Calculated properties

In2Bi (space group P63/mmc); PET-OMAD-S (machine-learned potential); average volume per atom 28 Å³ per atom
(010) TiSiO4 surface (space group Pmc21), 15.3 Å thin film; WC (remark: doubtful: it includes the strain energy of another functional's geometry); surface energy per unit area 1.3 J/m^2
Cs2AgInCl6 double perovskite (space group Fm-3m); revPBE; theoretical VBM–CBM gap 1.3 eV
HfTa4C5 (space group R-3m); PBEsol; bulk elastic modulus 325 GPa
(10-11) trigonal Te surface, 12.8 Å thin film; HSE06+D3(BJ); theoretical VBM–CBM gap 0.0 eV [expt.: bulk Te (P3121): band gap = 0.32 eV (300 K, direct)]
CsTl3Sn2Cl12 (space group P-4m2); LDA (remark: doubtful: it includes the strain energy of another functional's geometry); formation energy from the elements -1.4 eV/atom
(11-20) KCaCO3F surface (space group P-6m2), 7.7 Å thin film; PBE; mean NN distance 1.784 Å; film thickness measured between the outermost atomic centers 7.257 Å; separation of the closest pair of atoms 1.270 Å
Li4BaN2 (space group I41/amd); PBE; CBM effective mass 0.31 m0
Hf2Sn6PS15 (space group Cm), far pair; PBE; total magnetization of the cell 2 μB; max. atomic spin moment m_s 0.544 μB; energy of the pair relative to the two isolated defects 0.229 eV
B1 ZnO; r2SCAN; unit-cell edge length a 4.268 Å; mass per unit volume 6.955 g/cc; mean NN distance 2.134 Å; average distance between Zn and its 6 nearest neighbours 2.134 Å [expt.: a = 4.28 Å (rock salt, high-pressure allotrope), density = 6.91 g/cm³ (rock salt)]
Ta2WPtSi2Ge2 (space group Pm); PBE (remark: doubtful: the cell and its end members may not have kept one structure); Ta2WPtSi4–Ta2WPtGe4 mixing energy (Pm endmembers as reference) 15.35 meV per atom
Rb4GaVF12 (space group P-3m1), neutral O interstitial, 36-atom cell, from the pure elements; LDA (remark: doubtful: it includes the strain energy of another functional's geometry); E_form 1.7 eV
Ga2SeS (space group P3m1), neutral selenium vacancy (V_{Se}) (site 1 of 4), periodic cell with 48 atoms; r²SCAN+rVV10; theoretical largest eigenvalue gap in the neighborhood of the Fermi level 0.763 eV; theoretical highest occupied to lowest unoccupied eigenvalue gap 0.763 eV
W3MoO12 (space group P4), niobium substituting for tungsten (Nb_{W}) (site 2 of 3), substituted fraction x = 1/6; PBEsol; unit-cell edge length a 5.341 Å; c 7.889 Å; average bond length at the dopant site (5 nearest neighbors) 1.922 Å
Ge4Si (space group C2/m); HSE06@PBE (remark: doubtful: the step to a band edge, which was taken from another method's bands, may not hold here); theoretical smallest direct gap 0.848 eV [expt.: Si0.2Ge0.8 (hexagonal (lonsdaleite, 2H) random alloy, P63/mmc): band gap = 0.57 eV (nanostructure, 4 K, photoluminescence)]
(100) CuInSe2 surface (space group Pmn21), 4.1 Å thin film; HSE06; theoretical smallest direct gap 1.359 eV [expt.: bulk CuInSe2 (I-42d): band gap = 1.05 eV (optical absorption)]
(001) rutile-type RuO2 surface, 4.7 Å thin film; PBEsol (remark: doubtful: it includes the strain energy of another functional's geometry); surface energy per unit area 2.3 J/m^2
GeSi2N4 (space group Pm), carbon substituting for nitrogen (C_{N}) (site 2 of 8), dopant: C, 6.25%; HSE06@PBE; theoretical largest eigenvalue gap in the neighborhood of the Fermi level 1.859 eV; theoretical highest occupied to lowest unoccupied eigenvalue gap 1.785 eV; total magnetization of the cell 1 μB; max. atomic spin moment m_s 0.233 μB
(11-20) CaGaAl2As surface (space group P3m1), 6.3 Å thin film; LDA; work function φ 4.2 eV
VSn2PtS8 (space group P2), 2D slab, 2-layer slab; PBE+D3(BJ) (remark: doubtful: the cells may differ in a second way, such as a distortion that only some of them made, so their differences needn't come from the stated change); work function φ 5.8 eV
PtAu (space group P-6m2); r²SCAN+rVV10; average Fermi velocity 8.088 10⁵ m/s
tetragonal SrTiO3 (space group I4/mcm), neutral Sr vacancy, 40-atom cell; PBEsol; average outward relaxation of the first-neighbor shell around the defect 0.076 Å; largest displacement of a host atom 0.245 Å
HfSSe (space group P3m1), 2D slab, 1-layer; PBE (remark: doubtful); conduction band minimum below the vacuum level 5.2 eV
Hg2ZnTe3 (space group P1), Sb substituting for Te (site 3 of 6), 1 in 12; r2SCAN; unit-cell edge length a 4.483 Å; unit-cell parameter b 7.882 Å; c 11.99 Å; average bond length at the dopant site (4 nearest neighbors) 2.664 Å; atomic volume change ΔΩ/Ω_0 -0.491 %